- lithium platinum silicide (Li$_2$PtSi$_3$) in P6$_3$/mmc: r²SCAN net moment 0.00 μB per atom
- Sm2FeMoO6 in P2_1/c, monoclinic: HSE06 (remark: 4f levels left out) calculated band gap 1.36 eV
- Th$_7$C$_3$O$_2$ in Immm: r²SCAN density 11.06 g/cm³, energy above competing phases 105 meV/atom, cohesive energy 7.01 eV/atom, states at Fermi level 0.81 per eV per atom
- Y$_2$BO$_3$Cl$_3$ in P$\bar{6}$2m: r2SCANh calculated least direct gap 5.00 eV, density 4.24 g/cm³
- Hf$_3$RhIr$_2$Al$_3$ intermetallic in P$\bar{6}$2m: r²SCAN volume 16.9 Å³ per atom
- Ca$_3$SiH$_2$ in Pnma: evGW0 from r2SCAN least direct gap by evGW0 1.32 eV
- barium strontium iron oxide (BaSr$_3$Fe$_4$O$_{11}$) in Cmmm: r2SCAN+U calculated band gap 0.81 eV
- lithium chromium oxide (Li$_2$CrO$_4$) in Cmcm: r²SCAN volume 10.7 Å³ per atom [lab value: Li2CrO4 (R-3): volume 12.68 Å³/atom (diffraction)]
- SiH4 in P21/c: r2SCAN+D4 lattice energy 18.0 kJ/mol
- YCu intermetallic in Pm$\bar{3}$m: r²SCAN shear modulus 37.3 GPa, Young's modulus 96 GPa
- NbCoBe$_4$ intermetallic in P6/mmm: r²SCAN density 5.16 g/cm³, cohesive energy 4.54 eV/atom, states at Fermi level 0.50 per eV per atom
- Ra2ZnAs2 in Ibam: HSE06 calculated band gap 1.24 eV
- Co5Zn in P-3m1: r²SCAN density 8.83 g/cm³, cohesive energy 4.16 eV/atom, states at Fermi level 0.91 per eV per atom
- zinc palladium platinum oxide (ZnPdPt$_2$O$_6$) in Cmmm: r²SCAN net moment 0.00 μB per atom
- Nd$_4$N$_2$S$_3$ in C2/m: GGA-PBE energy of formation -1.81 eV per atom
- Na2U3F12 in P3: PBEsol, quasi-harmonic to first order mean linear thermal expansion at 300 K by PBEsol 18.8 10⁻⁶/K, mean Grüneisen parameter at 300 K by PBEsol 1.06, thermal pressure coefficient at 300 K by PBEsol 2.94 MPa/K